Calculations on Ba3Tb2P4S16 in Pbcn, No. 60 with PBEsol (remark: 4f levels left out) yield a calculated direct gap Eg^dir of 2.26 eV. Calculations on zinc-blende HgSe in F-43m (on the r2SCAN+rVV10 structure) with RPA yield a cohesive energy of 1.61 eV per atom. In experiments on HgSe (F-43m), the cohesive energy is 344 kJ/mol (heats of formation). With PBE0, we obtain for lanthanum hexaboride (LaB6) in Pm-3m, No. 221 a bulk modulus B of 184 GPa. Experiment gives it a bulk modulus of 170 GPa (200 K, from elastic constants). With r2SCAN, we obtain for sodium peroxide (Na2O2) in P-62m, No. 189 an a-axis lattice constant of 6.156 Å and a c of 4.435 Å. In experiments on it, a = 6.22, c = 4.47 Å (hexagonal). Calculations on 1T-tin diselenide in P-3m1, No. 164 with AM05 (remark: it relaxed far from the starting structure) yield an a-axis lattice constant of 3.812 Å and a c of 11.443 Å. When it is measured, a = 3.81, c = 6.133 Å (hexagonal layered, powder X-ray diffraction). Calculations on indium(III) bromide (InBr3) in C2/m, No. 12 with PET-MAD (a learned potential that was trained on r2SCAN), at its own relaxed structure and not DFT's yield a volume of 32.7 Å^3/atom. In experiments on InBr3 (C2/m), the volume is 30.33 Å³/atom (diffraction). Calculations on NaCrSi2O6 in C2/c with BLYP yield an a-axis lattice constant of 9.806 Å, a unit cell dimension b of 8.866 Å, a c of 5.382 Å and a unit cell parameter beta of 108.13 °. Experimentally, NaCrSi2O6 (C2/c) has a = 9.567, b = 8.695, c = 5.263 Å (10 K, neutron powder diffraction, on the paper's own axes). Calculations on EuZn2P2 in P-3m1, No. 164 with optB88-vdW yield an a-axis lattice constant of 4.089 Å and a c of 6.848 Å. Experiment gives EuZn2P2 (P-3m1) a = 4.085, c = 7.002 Å (trigonal anti-La2O3 (CaAl2Si2) type, single crystal, 213 K, single-crystal X-ray diffraction).